DFT results

When kagome-staircase V2Ni3O8 is calculated with B3LYP, the mean atomic volume is 11 Å³/atom. Experimentally, it has a volume of 10.70 Å³/atom (299 K, diffraction).
We ran r2SCAN+rVV10 on tetragonal ordered Ba0.9Sr0.1TiO3 (P4, No. 75) and found that its cohesive energy (E_c) is 6.62 eV/atom.
We ran r²SCAN on tetragonal neodymium telluride NdTe2 (P4/nmm, No. 129) and found that its ΔE_f is -1.5 eV/atom.
We ran r2SCAN0 on C15 Co2Nb (Fd-3m, No. 227) and found that its mean atomic volume is 14 Å³/atom. As measured, it has a volume of 12.95 Å³/atom (diffraction).
We ran HSEsol on orthorhombic Ba5B3O9F (Pnma, No. 62) and found that its mean atomic volume is 16 Å³/atom. As measured, it has a volume of 16.12 Å³/atom (293 K, diffraction).
We ran OFR2 on NaCl-type NaBr (remark: without LO-TO splitting) and found that its highest-frequency Γ mode without LO–TO splitting is 147 cm-1. In the lab, NaBr (Fm-3m) shows a highest zone-centre phonon of 135 cm⁻¹ (film, far-infrared transmission).
When tetragonal strontium oxide SrO2 (I4/mmm, No. 139) is calculated with r2SCAN0, the lattice constant a is 3.523 Å and the lattice parameter c is 6.608 Å. In experiments on it, a = 3.57, c = 6.63 Å (tetragonal, X-ray diffraction).
When B1 MgO (structure relaxed at the r²SCAN level) is calculated with r2SCAN with independent particles and HSE06's gap, where absorption reaches 1 per μm, the calculated optical energy gap is 6.54 eV. Experimentally, it has a band gap of 7.8 eV (direct).
When cubic SrN2O6 (Pa-3, No. 205) is calculated with r²SCAN, the cohesive energy (E_c) is 4.33 eV/atom.
We ran r²SCAN on triclinic Rb2In2Te6O16 (P-1, No. 2) and found that its mean atomic volume is 18 Å³/atom. As measured, Rb2In2Te6O16 (P-1) has a volume of 17.27 Å³/atom (298 K, diffraction).
We ran vdW-DF-cx on AuSe (C2/m) and found that its lattice constant a is 7.815 Å, its cell length b is 3.741 Å, its lattice parameter c is 6.432 Å and its β is 108.89 degrees. Measurements on AuSe (C2/m) find a = 8.355, b = 3.663, c = 6.262 Å (X-ray diffraction, on the paper's own axes).
We ran r²SCAN on orthorhombic VNa3B6O13 (P212121, No. 19) and found that its calculated E_gap is 3.9 eV.